{"formula": "trigonal MoNbHf2N4", "sg": "P3m1", "case": "+1.6% (0001) biaxial strain, out-of-plane dimension fixed", "xc": "DFT (PBE)", "DOS within ~0.2 eV of EF [states/eV per atom]": 0.525, "strain energy [meV/atom]": 9.856, "⟨σ∥⟩ (tension positive) [GPa]": 8.383}
{"formula": "tetragonal WSiO4", "sg": "I-4m2", "xc": "r2SCAN meta-GGA", "DOS within ~0.2 eV of EF [states/eV per atom]": 0.463}
{"formula": "orthorhombic SnNiCu2", "sg": "Amm2", "case": "+2% (001) biaxial strain, out-of-plane dimension fixed", "xc": "WC", "DOS within ~0.2 eV of EF [states/eV per atom]": 0.454}
{"formula": "Ta2Mo3Co3", "sg": "Amm2", "case": "at 7.5 GPa", "xc": "DFT (PBE)", "DOS within ~0.2 eV of EF [states/eV per atom]": 1.223}
{"formula": "rhombohedral NiFeBi2O6", "sg": "R3", "xc": "DFT (PBEsol)", "DOS within ~0.2 eV of EF [states/eV per atom]": 0.487, "spin polarization ratio near the Fermi energy [%]": -96.90, "max. atomic spin moment ms [Bohr magnetons]": 1.969}
{"formula": "TiNbCo4", "sg": "F-43m", "case": "+1.5% biaxial strain in the (001) plane", "xc": "DFT-LDA", "DOS within ~0.2 eV of EF [states/eV per atom]": 1.643, "spin polarization ratio near the Fermi energy [%]": -0.34, "max. atomic spin moment ms [Bohr magnetons]": 0.032}
{"formula": "monoclinic In5AuNi2Pd2", "sg": "Pm", "xc": "DFT (PBE)", "remark": "doubtful", "DOS within ~0.2 eV of EF [states/eV per atom]": 0.404}
{"formula": "hexagonal ReMoTe4", "sg": "P-6m2", "case": "P = 4 GPa", "xc": "SCAN", "DOS within ~0.2 eV of EF [states/eV per atom]": 0.568}
{"formula": "orthorhombic W5Ti2", "sg": "Fmmm", "case": "+0.75% [001] uniaxial strain", "xc": "DFT (PBE)", "DOS within ~0.2 eV of EF [states/eV per atom]": 0.885}
{"formula": "bcc cobalt", "xc": "r2SCAN meta-GGA", "DOS within ~0.2 eV of EF [states/eV per atom]": 0.947, "average Fermi velocity [10⁵ m/s]": 4.885, "spin polarization ratio near the Fermi energy [%]": -72.87, "max. atomic spin moment ms [Bohr magnetons]": 1.968, "expt.": "Co (Im-3m): ordered moment = 1.7 μB (film, for Co)"}
{"formula": "LaMnGa2", "sg": "P4/mmm", "xc": "DFT (PBEsol)", "DOS within ~0.2 eV of EF [states/eV per atom]": 0.846, "spin polarization ratio near the Fermi energy [%]": -35.44, "max. atomic spin moment ms [Bohr magnetons]": 3.083}
{"formula": "tetragonal In4Ag3", "sg": "I4/mmm", "case": "+3% (001) biaxial strain", "xc": "DFT (PBEsol)", "DOS within ~0.2 eV of EF [states/eV per atom]": 0.350}